r2SCAN predicts that HoAu in Cmcm, no. 63 has a real permittivity ε′ at 633 nm of -11 and an imaginary permittivity ε″ at 633 nm of 15.

GW (G0W0@r2SCAN) gives BaSrTi<sub>2</sub>O<sub>6</sub> in P4/mmm, no. 123 a calculated band gap of 3.46 eV. Experimentally, BaSrTi2O6 (alloy, Pm-3m) has a band gap of 3.46 eV (film, optical absorption edge).